Q: What does r²SCAN+rVV10 give for Bi5S7 (space group C2/m)?
A: The formation energy is -0.37 eV per atom.

Q: What does r²SCAN give for B27 CuY?
A: The formation energy is -0.24 eV per atom.
Experiment gives CuY (Pm-3m) a formation enthalpy of -39 kJ/mol, or -0.2 eV/atom.

Task: estimate the r²SCAN result for Fe4Al (space group I4/m).
Answer: formation energy -0.09 eV per atom

Task: estimate the HSE06 result for Ca3CdO4 (space group Cmmm).
Answer: formation energy -2.52 eV per atom

Task: estimate the HSEsol result for orthorhombic perovskite BaO3Pb.
Answer: formation energy -1.78 eV per atom

Q: What does r²SCAN give for BiRhTe (space group P213)?
A: The formation energy is -0.42 eV per atom.

Q: What does r²SCAN give for GeMg6O8 (space group Fm-3m)?
A: The formation energy is -2.77 eV per atom.

Q: What does r²SCAN give for MnTaO4 (space group P2/c)?
A: The formation energy is -2.67 eV per atom.

Task: estimate the r²SCAN result for Cu2InBSe4 (space group I-4).
Answer: formation energy -0.35 eV per atom

Q: What does r²SCAN give for Cu3Se2TaTe2 (space group Cmm2)?
A: The formation energy is -0.46 eV per atom.

Q: What does r²SCAN give for Bi3Cu2Sb3O14 (space group R-3m)?
A: The formation energy is -1.32 eV per atom.

Task: estimate the vdW-DF3-opt2 result for Ta3WTe2S6 (space group Imm2).
Answer: formation energy -0.85 eV per atom

Q: What does r²SCAN+U give for double perovskite MnNiO6Sc2?
A: The formation energy is -2.78 eV per atom.

Q: What does LDA give for LiMgVO4 (space group Cmcm)?
A: The formation energy is -2.80 eV per atom.

Q: What does r²SCAN+rVV10 give for Ba3In2Rh2 (space group C2/m)?
A: The formation energy is -0.33 eV per atom.

Task: estimate the HSE06 result for SrMg2P2 (space group P-3m1).
Answer: formation energy -1.09 eV per atom

Q: What does r²SCAN give for H2Li3Pd (space group P-3m1)?
A: The formation energy is -0.43 eV per atom.

Task: estimate the HSE06 result for Zn2SiO4-III (space group Pnma).
Answer: formation energy -2.17 eV per atom
Measurements on Zn2SiO4 (R-3) find a formation enthalpy of -1636.7 kJ/mol (298 K).

Q: What does r²SCAN give for BaBr2O6 (space group Fdd2)?
A: The formation energy is -0.74 eV per atom.
Experimentally, BaBr2O6 (phase not stated) has a formation enthalpy of -752.66 kJ/mol (298 K).

Task: estimate the r²SCAN result for HgNi2Y2 (space group Immm).
Answer: formation energy -0.43 eV per atom

Task: estimate the r²SCAN+rVV10 result for BiBr6Cs2Hg (space group Fm-3m).
Answer: formation energy -1.23 eV per atom

Task: estimate the r²SCAN result for tuite (Ca3O8P2).
Answer: formation energy -3.12 eV per atom
Experiment gives Ca3O8P2 (beta, R3c) a formation enthalpy of -4137.6 kJ/mol (298 K).

Q: What does r²SCAN give for Be2MgTe3 (space group Cmc21)?
A: The formation energy is -0.63 eV per atom.

Q: What does r²SCAN give for Ge2Ni2Pu (space group P4/nmm)?
A: The formation energy is -0.60 eV per atom.

Task: estimate the r²SCAN result for O7PdSm4 (space group P-1).
Answer: formation energy -3.22 eV per atom

Task: estimate the r²SCAN result for NiS6V3 (space group P-1).
Answer: formation energy -1.01 eV per atom

Q: What does B3LYP give for gaspéite (CNiO3)?
A: The formation energy is -1.50 eV per atom.
Experiment gives it a formation enthalpy of -685.5 kJ/mol (298 K).

Task: estimate the r²SCAN+rVV10 result for ClSSc (space group Pmmn).
Answer: formation energy -2.35 eV per atom

Q: What does r²SCANh give for Ba2SrTeO6 (space group R-3)?
A: The formation energy is -2.56 eV per atom.

Q: What does r²SCAN give for GaRh6Zn5 (space group Cmmm)?
A: The formation energy is -0.53 eV per atom.

Q: What does HSE06 give for BaLa2O4 (space group Fd-3m)?
A: The formation energy is -3.25 eV per atom.

Q: What does vdW-DF3-opt2 give for GeSc2Te4 (space group R-3m)?
A: The formation energy is -0.86 eV per atom.